Calculated properties

## AuInS in Cmme
PET-MAD-S 1.6 (machine-learned potential) results
maximum zone-centre phonon frequency ω_max of the modelled cell: 345.2 cm⁻¹

## AuBa₂S₄Sb in Pmmm
DFT (r2SCAN) results
electronic density of states near the Fermi level (within about 0.2 eV): 0.205 states/eV per atom

## Sr4Co3F14 in P-62m
PBE+U results
lattice parameter a: 6.944 angstrom
unit cell dimension c: 7.139 angstrom

## 1T-MoTe₂
SevenNet-l3i5 (machine-learned potential) results
remark: doubtful: it includes the strain energy of another functional's geometry
formation energy from the elements: -0.23 eV per atom
experiment: MoTe2 (P21/m): formation enthalpy -84 kJ/mol (powder, 298.15 K, quoted from O'Hare and Hope)

## stage-1 C₈Rb, uniaxial [010] strain of -1.5%
DFT (r2SCAN) results
distance from Rb to its farthest first-shell neighbor: 3.190 angstrom
mean ε_trans: 0.196 %

## La2BiAl3O9 in P-3m1
DFT (PBE) results
remark: doubtful
electron effective mass: 0.46 m0

## BBr₂O₃RbZn₂ in R32
SCAN results
calculated band gap: 4.26 eV
experiment: optical gap 5.79 eV (UV absorption edge)

## In in Fm3̄m
DFT (PBE) results
atomic volume: 27.6 Å³/atom
experiment: In (I4/mmm): volume 26.02 Å³/atom (diffraction)